[r2SCAN meta-GGA] Sn3SeTe2 in I4/mmm, tetragonal: ρ = 6.231 g cm⁻³, mean nearest-neighbor separation = 3.070 Å, cell length a = 4.431 Å, lattice parameter c = 18.74 Å, average nearest-neighbor distance at the 6-coordinate Sn site = 3.131 Å
[r2SCAN meta-GGA] cubic lead hafnate in Pm-3m, cubic: ρ = 10.31 g cm⁻³, mean nearest-neighbor separation = 2.230 Å, cell length a = 4.119 Å, average nearest-neighbor distance at the 6-coordinate Hf site = 2.059 Å
[r2SCAN meta-GGA] Pd3Al5 in Pmmm, orthorhombic: ρ = 6.467 g cm⁻³, mean nearest-neighbor separation = 2.649 Å, cell length a = 3.662 Å, length of lattice vector b = 3.967 Å, lattice parameter c = 8.029 Å, average nearest-neighbor distance at the 12-coordinate Pd site = 2.756 Å
[r2SCAN meta-GGA] BaGe6 in Cmcm, orthorhombic: ρ = 5.661 g cm⁻³, mean nearest-neighbor separation = 2.612 Å, cell length a = 4.090 Å, length of lattice vector b = 12.80 Å, lattice parameter c = 12.84 Å, average nearest-neighbor distance at the 14-coordinate Ba site = 3.578 Å; vs expt.: a = 4.769, b = 10.777, c = 12.385 Å (293 K, diffraction, on the paper's own axes)
[r2SCAN meta-GGA] K3Rb3H4F2 in C2, monoclinic: ρ = 2.487 g cm⁻³, mean nearest-neighbor separation = 2.759 Å, cell length a = 6.972 Å, length of lattice vector b = 12.13 Å, lattice parameter c = 6.968 Å, lattice parameter β (conventional cell) = 109.7 degrees
[DFT (PBEsol)] Pd2GaPb3 in Fmm2, orthorhombic: ρ = 11.76 g cm⁻³, mean nearest-neighbor separation = 2.835 Å, cell length a = 5.727 Å, length of lattice vector b = 9.282 Å, lattice parameter c = 9.607 Å, average nearest-neighbor distance at the 15-coordinate Ga site = 3.310 Å
[DFT (PBEsol)] CrWB4 in P6/mmm, hexagonal: ρ = 9.566 g cm⁻³, mean nearest-neighbor separation = 1.926 Å, cell length a = 2.996 Å, lattice parameter c = 12.47 Å, average nearest-neighbor distance at the 12-coordinate W site = 2.392 Å
[r2SCAN meta-GGA] Ir5Ni2Si2Ge2 in P3m1, trigonal: ρ = 13.84 g cm⁻³, mean nearest-neighbor separation = 2.478 Å, cell length a = 4.060 Å, lattice parameter c = 10.76 Å, average first-shell bond length around the Ir site = 2.693 Å
[r2SCAN+D3(BJ)] MgCu2F12 in P-4m2, tetragonal: ρ = 3.317 g cm⁻³, mean nearest-neighbor separation = 1.808 Å, cell length a = 5.583 Å, lattice parameter c = 6.093 Å, average nearest-neighbor distance at the 6-coordinate Cu site = 1.783 Å
[r2SCAN meta-GGA] lanthanum disilicate in P21, monoclinic: ρ = 5.848 g cm⁻³, mean nearest-neighbor separation = 1.841 Å, cell length a = 7.243 Å, length of lattice vector b = 5.657 Å, lattice parameter c = 12.49 Å, lattice parameter β (conventional cell) = 98.33 degrees; vs expt.: La2Si2O7 (monoclinic, P21/c): density = 4.85 g/cm³
[r2SCAN meta-GGA] Au6InGe in Pmmm, orthorhombic: ρ = 15.38 g cm⁻³, mean nearest-neighbor separation = 2.802 Å
[DFT (PBEsol)] Ti4CoAu in P4/mmm, tetragonal: ρ = 8.178 g cm⁻³, mean nearest-neighbor separation = 2.674 Å, cell length a = 2.953 Å, lattice parameter c = 10.42 Å, average nearest-neighbor distance at the 12-coordinate Au site = 2.871 Å